Ta-W-Cu compound TaW₂Cu (Fm3̄m) by DFT-PBEsol -> volume 15 Å³/atom
Ti₃AlN₂ MAX phase by hybrid DFT (HSE06) -> volume 12 Å³/atom
GeSc2S4 (C2/m) by DFT-PBEsol -> volume 21 Å³/atom
HfTi2Ga4 (Immm) by DFT-PBEsol -> volume 16 Å³/atom
Fe7Pt (Cmmm), +2% biaxial strain in the (010) plane by DFT-PBEsol -> volume 12 Å³/atom
Sb₂AsS₂ (C2/m), under biaxial strain of +3% in the (100) plane by DFT (LDA) -> volume 24 Å³/atom [experiment: unstrained Sb2AsS2 (C2/m): volume = 24.04 Å³/atom (diffraction)]
TeO3 (R-3c), -1.6% uniaxial strain along [0001] by PET-OMAD-S (machine-learned potential) -> volume 12 Å³/atom [experiment: unstrained TeO3 (R-3c): volume = 11.35 Å³/atom (diffraction)]
NbRh2Zn (I4/mmm) by DFT (r2SCAN) -> volume 15 Å³/atom